First-principles data

Ti$_{2}$CAs (P6$_{3}$/mmc)
functional: LAK
density of states within about 0.2 eV of the Fermi energy: 0.628 states/eV per atom

ordered Sn$_{0.5}$Ge$_{0.1}$Si$_{0.4}$ (Imm2)
functional: TASK
m$_{h}$* (harmonic average over directions): 0.116 m0

NbMnRuIr (F$\bar{4}$3m), (111)-plane biaxial strain: -0.5%
functional: DFT (LDA)
density of states within about 0.2 eV of the Fermi energy: 0.456 states/eV per atom
mean Fermi velocity ⟨v$_{F}$⟩: 3.982 10⁵ m/s
spin polarization P close to the Fermi level: 30.19 %
max. atomic spin moment m$_{s}$: 3.536 μB

ordered Mg$_{0.4}$Cd$_{0.2}$Zn$_{0.4}$Se (R3m)
functional: PET-OMat-S (machine-learned potential)
minimum optical phonon frequency ω$_{min}$ at the Γ point (imaginary modes negative): 26.29 cm⁻¹

Ni$_{5}$SbTe$_{2}$ (I4/mmm)
functional: HISS
theoretical energy band gap: 0.0 eV

Cu3Au-type Ni$_{3}$Sn, -0.8% [001] uniaxial strain
functional: PET-OMAD-S (machine-learned potential)
strain energy: 0.426 meV/atom
applied uniaxial stress (σ > 0 for tension): -1.341 GPa

Nb3Mo3Ge2Si (P-62m)
functional: DFT (LDA)
density of states within about 0.2 eV of the Fermi energy: 0.404 states/eV per atom

SnZn$_{4}$Se$_{5}$ (Imm2)
functional: DFT-PBEsol
minimum optical phonon frequency ω$_{min}$ at the Γ point (imaginary modes negative): 16.60 cm⁻¹

NaMoAl$_{2}$F$_{6}$ (Fm$\bar{3}$m)
functional: hybrid DFT (HSE06)
atomic volume: 16 Å³/atom

ordered Cd$_{0.875}$Zn$_{0.125}$Se (P3m1)
functional: DFT (r2SCAN)
remark: without LO-TO splitting
highest-frequency Γ mode without LO–TO splitting: 223 cm⁻¹

La$_{2}$NiPtSi$_{2}$ (Pc)
functional: SCAN+rVV10
density of states within about 0.4 eV of the Fermi energy: 0.671 states/eV per atom
formation energy referenced to the I41md phases of LaNiSi and LaPtSi: 0.647 meV/atom

CsCl-type NiMn, uniaxially strained by +1.6% along [110], zero transverse strain
functional: DFT-PBEsol
density of states within about 0.2 eV of the Fermi energy: 0.782 states/eV per atom
mean Fermi velocity ⟨v$_{F}$⟩: 3.246 10⁵ m/s
spin polarization P close to the Fermi level: -64.98 %
max. atomic spin moment m$_{s}$: 3.448 μB
strain energy: 2.603 meV/atom
applied uniaxial stress (σ > 0 for tension): 4.383 GPa

Ba2LaRuO6 (R-3), -1.5% biaxial strain in the (0001) plane
functional: SevenNet-0 (machine-learned potential)
remark: not the ground state
atomic volume: 16 Å³/atom
experimental value: unstrained Ba2LaRuO6 (P-1): volume = 15.59 Å³/atom (diffraction)

WMoN (P4/nmm)
functional: optB88-vdW
ΔH$_{f}$: -0.2 eV atom⁻¹

KHCl$_{2}$ (C2/c)
functional: DFT-PBEsol
remark: doubtful
m$_{h}$* (harmonic average over directions): 1.854 m0

MgLa2Al7 (P-4m2)
functional: DFT-PBEsol
c$_{33}$: 107.2 GPa
c$_{44}$: 35.00 GPa
ν (Hill average): 0.303
polycrystalline longitudinal elastic wave velocity v$_{l}$: 5.385 km s⁻¹
S-wave velocity of the polycrystalline material: 2.862 km s⁻¹
Debye temperature from elastic constants: 343.2 K

YSc4GaN6 (P-3m1)
functional: DFT-PBEsol
ΔH$_{f}$: -1.7 eV atom⁻¹

LiCuGa$_{2}$Se$_{2}$S$_{2}$ (C2), (010)-plane biaxial strain: +1.2%
functional: DFT-PBEsol
strain energy: 1.255 meV/atom
⟨σ$_{∥}$⟩ (tension positive): 0.811 GPa

TiNbVW (F$\bar{4}$3m), at 3 GPa
functional: DFT (r2SCAN)
minimum optical phonon frequency ω$_{min}$ at the Γ point (imaginary modes negative): 168.7 cm⁻¹

ScTiIrGa (P4mm)
functional: DFT-PBEsol
atomic volume: 16 Å³/atom

K$_{2}$ThSnSe$_{3}$S (Pm)
functional: DFT (r2SCAN)
average ε$_{∞}$: 5.928
static refractive index n(0) averaged over directions: 2.435

ordered Mg$_{0.2}$Cd$_{0.4}$Zn$_{0.4}$Te (I$\bar{4}$m2)
functional: hybrid DFT (HSE06)
theoretical energy band gap: 2.0 eV

Ba$_{3}$S$_{2}$Te (P$\bar{3}$m1)
functional: DFT-PBEsol
density ρ: 4.803 g/cm3
mean nearest-neighbour distance: 3.231 Å
lattice constant a: 4.605 Å
cell length c: 11.37 Å
⟨d$_{NN}$⟩ (Ba site, 6-fold coordination): 3.267 Å

Li$_{2}$CaLa$_{3}$Co$_{3}$Cu$_{3}$ (C2)
functional: hybrid DFT (HSE06)
atomic volume: 21 Å³/atom